Computed values

## IrBaSiO₆ [P312]
DFT-PBEsol results
remark: doubtful
volume: 13.7 Å^3/atom

## Ti3TaCN3 [P4/mmm]
mBEEF results
formation enthalpy: -1.45 eV per atom

## FeO [Cmcm]
DFT-HSE06 results
largest on-site spin moment: 3.601 μ_B
lab value: FeO (Fm-3m): ordered moment = 4.03 μB (for Fe, for the composition Fe₀.₉₉O, at 8 K, by neutron diffraction, on a powder)

## ordered Sn₀.₆Si₀.₃Ge₀.₁ [R3m]
PET-OMAD-S (machine-learned potential) results
volume: 28.7 Å^3/atom

## RhZnF₆ [R-3], (0001) plane strained biaxially by +1.6%
HISS results
volume: 13.2 Å^3/atom

## FeB-type TiSi
TM results
near-Fermi-level density of states (DOS, window half-width ≈ 0.2 eV): 0.289 states/eV per atom

## ScBiS3 [R3c]
r2SCANh results
volume: 23.9 Å^3/atom

## GaMnTi [I4mm]
DFT-PBEsol results
bulk modulus K: 173 GPa

## CoZrF6 [R-3], at 3 GPa
DFT-HSE06 results
net spin moment: 0.38 μ_B/atom

## Sb₂Se₂Te [R3m], uniaxially strained by -0.5% along [0001]
TASK results
theoretical direct gap Eg,dir: 0.505 eV

## MgSbS₂Cl [C2/m]
DFT-HSE06 results
largest normal-mode wavenumber at the simulation cell's Brillouin-zone center: 356.9 cm^-1

## ScNbO4 [Pnc2]
HISS results
remark: doubtful
direction-averaged hole mass mh (harmonic mean): 3.259 m_e

## ordered In₀.₅Al₀.₅BSbP [Pmm2]
r2SCAN+SOC results
remark: doubtful: the cell and its end members may not have kept one structure
ΔH_mix relative to InAlB₂P₄ (Pmm2) and InAlB₂Sb₄ (Pmm2): 59.79 meV/atom

## PtRh₂ScB [P4/mmm]
PET-OMat-S (machine-learned potential) results
lowest zone-center optical phonon frequency (negative if imaginary): 85.25 cm^-1

## AgPdSc₂ [P4/mmm]
DFT-PBEsol results
formation enthalpy: -0.60 eV per atom

## ordered In₀.₂₅Al₀.₇₅Sb₀.₂₅As₀.₇₅ [Pm]
MACE-MPA-0 (machine-learned potential) results
volume: 26.3 Å^3/atom

## NbSe₂ [R-3m]
rVV10 results
near-Fermi-level density of states (DOS, window half-width ≈ 0.4 eV): 0.575 states/eV per atom
largest normal-mode wavenumber at the simulation cell's Brillouin-zone center: 290.9 cm^-1

## SrIn2Se4 [I422]
evGW0@r2SCAN results
theoretical direct gap Eg,dir: 3.182 eV

## HgAg₂SbTe₄ [I-42m]
DFT-HSE06 results
near-Fermi-level density of states (DOS, window half-width ≈ 0.2 eV): 0.362 states/eV per atom

## Ir₃TiSc₂ [P2/m]
DFT-r2SCAN results
lattice constant a: 4.378 Å
cell parameter along the b axis: 3.366 Å
lattice parameter c: 6.887 Å
density ρ: 12.33 g/cm3
⟨dNN⟩: 2.716 Å
mean separation ⟨d⟩ between titanium and its 14 closest neighbors: 2.918 Å

## WScO₄ [Cmmm]
PBEsol+SOC results
theoretical energy band gap: 0.00 eV

## ordered Zr₀.₅Ti₀.₅Zn₅ [C2/m]
HISS results
near-Fermi-level density of states (DOS, window half-width ≈ 0.4 eV): 0.328 states/eV per atom
G_VRH: 54.30 GPa
Young's modulus E in the Hill approximation: 136.7 GPa
largest normal-mode wavenumber at the simulation cell's Brillouin-zone center: 260.9 cm^-1
Hill-averaged Poisson ratio: 0.259
longitudinal sound speed in the polycrystalline material: 4.842 km s⁻¹

## Sn₂Si₂CGe₃ [Amm2], uniaxially strained by -4.5% along [001]
DFT-r2SCAN results
volume: 21.2 Å^3/atom

## BaTiO3 [Amm2]
WC results
volume: 12.7 Å^3/atom
lab value: volume = 12.85 Å³/atom (diffraction)